When tetragonal AlCuSiTe4 (No. 82) is calculated with HSE06+D3, the calculated band-gap energy is 1.4 eV. We ran HSE06 on tetragonal potassium orthovanadate (K3VO4) (No. 121) and found that its calculated band-gap energy is 5.5 eV. We ran DD-RSH-CAM with spin-orbit coupling on GaSi3C3N (Pm) and found that its calculated band-gap energy is 3.9 eV. When orthorhombic SnCdAg2Te2Se2 (No. 42) is calculated with r2SCAN, the calculated band-gap energy is 0.0 eV. In experiments on LiInO2 (I41/amd), the optical gap is 4.0 eV (from a Tauc plot, at an unstated temperature, by diffuse reflectance, on a powder). We ran HSE06 on alpha-LiFeO2-type lithium indium oxide and found that its calculated band-gap energy is 3.4 eV. In the lab, PtAs2 (Pa-3) shows a band gap of 0.5 eV (ceramic, thermal gap, approximate, resistivity vs temperature). We ran HSE06 on sperrylite (platinum diarsenide) and found that its calculated band-gap energy is 0.6 eV. Measurements on CsHgBr3 (trigonal noncentrosymmetric, P32) find a band gap of 3.0 eV (powder, UV-vis diffuse reflectance). When CsHgBr3 (C2/c) is calculated with HSE06, the calculated band-gap energy is 2.0 eV. When K2HgSnTe4 (I-42m) is calculated with G0W0 with spin-orbit coupling, the calculated band-gap energy is 1.3 eV.